First-principles data

[PBEsol] Na₂PdC₂ (P-3m1), (11-20) surface, 4.5-Å-thick slab: conduction band minimum below the vacuum level = 1.94 eV
[PBEsol] W₃MoGeSi₇ (Pmm2), neutral silicon monovacancy (V_Si) (site 4 of 5), 24-atom supercell: N(E) within ~0.4 eV of EF = 0.345 states/eV per atom
[r2SCAN] monoclinic potassium hexabromostannate, substitutional selenium on the bromine site (Se_Br) (site 3 of 3), 8.33% Se doping: total spin moment ms of the cell = 1 Bohr magnetons, max. atomic spin moment ms = 0.525 Bohr magnetons
[MACE-MPA-0 (machine-learned potential)] BaPbTi₂O₆ (P4/mmm): V/N = 12.8 A^3/atom
[PBE] PtCu₆ (C2/m), (100) surface, 12.9-Å-thick slab: surface energy σ = 1.37 J m-2
[LDA] Hg₂AsI (R3m), (11-20) surface, 4.4-Å-thick slab: mean nearest-neighbour distance = 2.570 Å, distance between the top and bottom atomic planes of the slab = 3.183 Å, smallest interatomic separation = 2.489 Å
[PBE] NaNCO (R3m) (remark: doubtful: it includes the strain energy of another functional's geometry): formation energy per atom = -0.96 eV atom⁻¹ [measured: formation enthalpy -405 kJ/mol (298.15 K, critically evaluated thermochemical data)]
[PBEsol+D3] Zn4SO3 (P-43m): Voigt–Reuss–Hill shear modulus = 39.63 GPa, Young's modulus E in the Hill approximation = 108.4 GPa, energy relative to the composition-weighted average of ZnO and ZnS in their F-43m forms = 74.73 meV/atom, polycrystalline Poisson's ratio ν (Hill average) = 0.368, polycrystalline longitudinal sound velocity = 5.950 km s⁻¹, shear sound speed (polycrystalline) = 2.722 km s⁻¹
[HSE06@PBE] PbSnO₂ (P2₁/m), freestanding sheet, thickness of 2 layers: calculated min. direct gap = 2.791 eV
[PBEsol] Zr₃WRu₂Si₃ (Amm2), (010) surface, 17.7-Å-thick slab: surface energy σ = 2.74 J m-2
[r2SCAN] Zr₄C₃N (Pm-3m), neutral carbon on the nitrogen site (C_N), 32-atom supercell: N(E) within ~0.4 eV of EF = 0.184 states/eV per atom
[PBEsol] m-hafnia, substitutional fluorine on the oxygen site (F_O) (4-fold site), 6.25% F doping: lattice parameter a = 5.104 Å, unit cell dimension b = 5.156 Å, unit cell dimension c = 5.291 Å, ⟨d⟩ from the doped site to its 4 NNs = 2.274 Å, atomic volume change ΔΩ/Ω0 = 1.068 %
[HSE06@PBE] HfPtS4 (P2/m), sheet, 1 layer: ionization potential (IP) = 6.45 eV
[PBE+D3(BJ)] alpha-calcium pentafluoroaluminate, substitutional lead on the aluminum site (Pb_Al), substituted fraction x = 1/4: substitutional energy = 7.07 eV
[rev-vdW-DF2] InGa₂N₃ (Imm2), (010) surface, 15.0-Å-thick slab: conduction band minimum below the vacuum level = 5.36 eV
[HSE06] Pb₃Sn₂S₃Se₂ (Cm) (remark: doubtful: the step to a band edge, which was taken from another method's bands, may not hold here): calculated energy separation between the highest filled and lowest empty states = 0.106 eV